We ran DFT (PBE) on spinel CdFe2O4 (remark: not the ground state) and found that its mean atomic volume is 12 A^3/atom. When cubic Cu3 In1 in Pm-3m is calculated with DFT (PBEsol), the mean atomic volume is 14 A^3/atom. We ran optB86b-vdW on ZrTiGe2 in P2/m and found that its mean atomic volume is 18 A^3/atom. When orthorhombic ordered In0.75Al0.25Sb in Pmm2 (+1.5% biaxial strain in the (100) plane) is calculated with DFT (PBEsol), the mean atomic volume is 33 A^3/atom. We ran DFT (PBE) on trigonal Nb1 O6 Ti2 in P-3m1 and found that its mean atomic volume is 10 A^3/atom. When SiGe in I-4m2 (-1.6% biaxial strain in the (001) plane) is calculated with DFT (PBEsol), the mean atomic volume is 21 A^3/atom. When monoclinic Al1 In1 N4 Sc2 in P2/m (-2% biaxial strain in the (010) plane) is calculated with PET-OMAD-S (machine-learned potential), the mean atomic volume is 11 A^3/atom. When PdNiAgIn2 in P3m1 (-1.5% biaxial strain in the (0001) plane) is calculated with DFT (PBEsol), the mean atomic volume is 17 A^3/atom. When rhombohedral ordered PbS0.5Te0.5 in R3m is calculated with DFT (PBEsol), the mean atomic volume is 38 A^3/atom. We ran PET-OMat-S (machine-learned potential) on MoPtSi in F-43m and found that its mean atomic volume is 17 A^3/atom. We ran DFT (PBEsol) on CdMnSSe in R3m and found that its mean atomic volume is 19 A^3/atom. We ran DFT (PBEsol) on cubic Co1 Ni2 Ru1 in F-43m and found that its mean atomic volume is 11 A^3/atom. We ran PET-OMat-S (machine-learned potential) on filled skutterudite CeFe4P12 in Im-3 and found that its mean atomic volume is 14 A^3/atom. When FeCoSi in P-3m1 (-1.2% biaxial strain in the (0001) plane) is calculated with PET-OMat-S (machine-learned potential), the mean atomic volume is 11 A^3/atom. When SnSi4Ge5 in I-4m2 (+1.5% biaxial strain in the (001) plane) is calculated with DFT (PBE), the mean atomic volume is 24 A^3/atom. We ran DFT (r2SCAN) on tetragonal Cu3 O4 V1 in I-42m and found that its mean atomic volume is 11 A^3/atom. When triclinic Cl1 P1 Si1 in P1 (-0.8% uniaxial strain along [001]) is calculated with PBE+D3(BJ) (remark: doubtful: it relaxed to a cell whose proportions differ from the given one's by over 8%), the mean atomic volume is 25 A^3/atom. When ZrRuP in Pnma (-0.5% uniaxial strain along [001]) is calculated with DFT (PBEsol), the mean atomic volume is 15 A^3/atom. We ran GFN1-xTB (tight binding) on rhombohedral C3 Ge2 Si4 Sn1 in R3m and found that its mean atomic volume is 16 A^3/atom. When tetragonal Ni1 Si2 Ti1 in P4/mmm (+1.6% uniaxial strain along [001]) is calculated with DFT (PBE), the mean atomic volume is 13 A^3/atom. Experimentally, unstrained MgO (Fm-3m) has a volume of 9.31 Å³/atom (296 K, diffraction). When rock salt MgO (+4.5% biaxial strain in the (111) plane) is calculated with rigid-ion Morse (force field), the mean atomic volume is 10 A^3/atom. When rhombohedral ordered Sn0.3Si0.7 in R3m (-0.75% biaxial strain in the (0001) plane) is calculated with MACE-MPA-0 (machine-learned potential), the mean atomic volume is 24 A^3/atom. We ran r²SCAN+rVV10 on tetragonal Cd1 Mg2 S4 Zn1 in P4/mmm and found that its mean atomic volume is 18 A^3/atom. We ran DFT (PBEsol) on monoclinic Ag4 Ni1 in C2/m and found that its mean atomic volume is 15 A^3/atom. We ran PET-OMat-S (machine-learned potential) on Rh2MnSi in Fm-3m and found that its mean atomic volume is 13 A^3/atom. In the lab, NbAs (I41md) shows a volume of 17.39 Å³/atom (diffraction). When NbAs in P63mc is calculated with DFT (PBE), the mean atomic volume is 21 A^3/atom. As measured, Te (P3121) has a volume of 34.00 Å³/atom (diffraction). We ran DFT (PBE) on cubic Te in Pm-3m and found that its mean atomic volume is 33 A^3/atom. We ran DFT (PBE) on trigonal C3 Nb4 Ta2 in P-3m1 and found that its mean atomic volume is 14 A^3/atom. We ran DFT (PBEsol) on NaLaAg2Zn2 in Cm (+1.6% uniaxial strain along [010]) and found that its mean atomic volume is 21 A^3/atom. When SnSiO4 in P321 is calculated with rigid-ion Morse (force field), the mean atomic volume is 20 A^3/atom. We ran DFT (PBE) on orthorhombic Co2 Mn1 Ni1 in Pmm2 and found that its mean atomic volume is 11 A^3/atom. We ran PET-OMAD-S+D3(BJ) (machine-learned potential) on rhombohedral Li1 Na1 S6 Ta2 in R32 (at 20 GPa) and found that its mean atomic volume is 16 A^3/atom.